Formula	Space group	Theory	Theoretical density [g cm⁻³]	Mean NN distance [Å]	Unit cell dimension a [Å]	Cell length c [Å]	Average distance from the Cu site to its first coordination shell [Å]	observed
Cu2As	P4/nmm, No. 129	r2SCAN	7.992	2.457	3.785	5.858	2.555	a = 3.788, c = 5.942 Å (diffraction)